Computed values

Calculations on the (100) surface of monoclinic OsSbSe (P21/c, #14) (t_film = 11.7 Å) with DFT-LDA (remark: doubtful: it includes the strain energy of another functional's geometry) yield a specific surface energy of 1.44 J/m². Calculations on an atomically thin sheet of Bi2SSeTe with DFT-LDA yield a unit cell dimension a of 4.100 Å, a lattice parameter b of 7.102 Å, a mean NN distance of 2.900 Å, a z_max − z_min of the atomic positions of 6.856 Å and a mean bond length at the Bi site for 6-fold coordination of 2.924 Å. With DFT (PBEsol), we obtain for the (010) surface of monoclinic Al3Cu (C2/m, #12) (t_film = 4.2 Å) (remark: doubtful) a mean density of states in a window of roughly ±0.2 eV centred on EF of 0.459 states/eV per atom. Calculations on an atomically thin sheet of trigonal ZrHf3S4Se4 (P3m1, #156) (2-layer) with PBE+D3(BJ) yield a mean NN distance of 2.583 Å, a z_max − z_min of the atomic positions of 8.973 Å and an average interlayer spacing of 5.936 Å. With HSE06@PBE, we obtain for a neutral H interstitial in W3MoO12 (Pmm2) (32-atom cell) a net spin magnetic moment per cell of 1 μB and a maximum site-projected spin moment of 0.258 μB. Experiment gives bulk Ga2PAs (alloy, F-43m) a band gap of 2.0 eV (300 K). Calculations on the (11-20) surface of CuPt-ordered Ga2PAs (R3m) (3.9 Å film) with PBE0@PBE yield a theoretical VBM–CBM gap of 3.03 eV. With r2SCAN+rVV10, we obtain for a copper substitutional on zinc in rhombohedral ZnSiN2 (R3m, #160) (1 out of 7) a net spin magnetic moment per cell of 1 μB and a maximum site-projected spin moment of 0.369 μB. With DFT (PBEsol), we obtain for AgW (Pm-3m) a mean density of states in a window of roughly ±0.4 eV centred on EF of 1.074 states/eV per atom and a mixing energy relative to W and Ag in the Im-3m structure of 1132 meV per atom. Calculations on cubic TiKRbCl6 (F-43m, #216) with DFT (PBEsol) yield an E_form of -1.89 eV/atom. With MEAM (force field), we obtain for the (110) surface of L10 PtFe (P4/mmm, #123) (t_film = 7.6 Å) a specific surface energy of 2.76 J/m². Calculations on the (11-20) surface of rhombohedral ordered Mg0.5Cd0.5S (R-3m, #166) (t_film = 11.4 Å) with r2SCAN meta-GGA yield a theoretical VBM–CBM gap of 1.31 eV. With DFT (PBE), we obtain for the (110) surface of cubic TlNa (Pm-3m, #221) (t_film = 8.1 Å) a mean NN distance of 3.283 Å, a geometric slab thickness excluding atomic radii of 5.731 Å and a closest atom–atom distance of 3.226 Å. With r2SCAN meta-GGA, we obtain for the (100) surface of orthorhombic NiFeB2 (Pmn21, #31) (t_film = 6.1 Å) (remark: doubtful) a specific surface energy of 3.21 J/m². In experiments on PdSe2 (Pbca), the volume is 21.20 Å³/atom (diffraction). With PET-OMat-S (machine-learned potential), we obtain for pyrite PdSe2 a cell volume per atom of 20.7 Å³/atom. With DFT (PBE), we obtain for the (100) surface of BaZrGe2 (Pmn21) (3.9 Å film) (remark: doubtful: it includes the strain energy of another functional's geometry) a specific surface energy of 0.62 J/m². Calculations on Mo3CrS4Se4 (P3m1) with HSE06 hybrid DFT yield a theoretical largest energy gap near the Fermi level of 0.213 eV and a theoretical E_LUMO − E_HOMO of 0.213 eV. With PBE+D3(BJ), we obtain for a sulfur substitutional on selenium in trigonal HfTeSe (P3m1, #156) (1 out of 9) a substitution energy E_sub of -0.51 eV. Calculations on a (110)-oriented film of CdO (with a thickness of about 14 Å) with DFT-LDA yield an E_vac − E_CBM of 5.78 eV. With AM05, we obtain for a neutral vacant selenium site (site 2 of 3) in rhombohedral ordered MgTe0.25Se0.75 (R3m, #160) (-3% biaxial strain in the (0001) plane of the ordered structure, 32-atom supercell, referenced to the pure elements) an E_f of 3.99 eV. Calculations on trigonal W2Mo4C3Si3 (P321, #150) with DFT (PBEsol) yield a mass density of 9.781 g/cm3, a mean NN distance of 2.279 Å, a unit cell dimension a of 5.123 Å, a unit cell dimension c of 6.511 Å, a mean bond length at the Mo site for 3-fold coordination of 2.205 Å and a mean bond length at the W site for 3-fold coordination of 2.190 Å. With DFT (PBEsol), we obtain for orthorhombic Hf2MgO5 (Cmcm, #63) (remark: doubtful: it includes the strain energy of another functional's geometry) an E_form of -3.40 eV/atom. With MS2, we obtain for a (111)-oriented film of TiH2 (roughly 10 Å in thickness, outermost H sites occupied by Br) a mean density of states in a window of roughly ±0.2 eV centred on EF of 0.410 states/eV per atom. Calculations on the (100) surface of B3Al2As5 (C2) (4.1 Å film) with HSE06@PBE yield an E_vac − E_VBM of 4.76 eV. Calculations on Ca3La (Pm-3m) with PBE+D3(BJ) (remark: doubtful) yield a mean density of states in a window of roughly ±0.4 eV centred on EF of 1.772 states/eV per atom.